First-principles data

compound	space group	case	method	result	measured
YNbO4 (yttrium niobate)	No. 65	-	vdW-DF-C09	calculated direct band gap 2.250 eV	YNbO4 (C2/c): band gap = 4.1 eV (powder, absorption edge and luminescence excitation)
CsRbSnF6	P3m1	-	LDA	volume per atom 16.6 Å^3/atom	-
PdAuSn4Sb4	C222	-	PBEsol	length of lattice vector a 6.433 Å; b lattice parameter 11.79 Å; length of lattice vector c 6.518 Å; theoretical density 8.502 g cm⁻³; average distance from each atom to its closest neighbor 2.818 Å; min. Au–1NN distance 2.902 Å	-
FeKSe2	No. 15	(001) in-plane biaxial strain of +2%	r2SCAN	net magnetization 0.00 μB per atom	-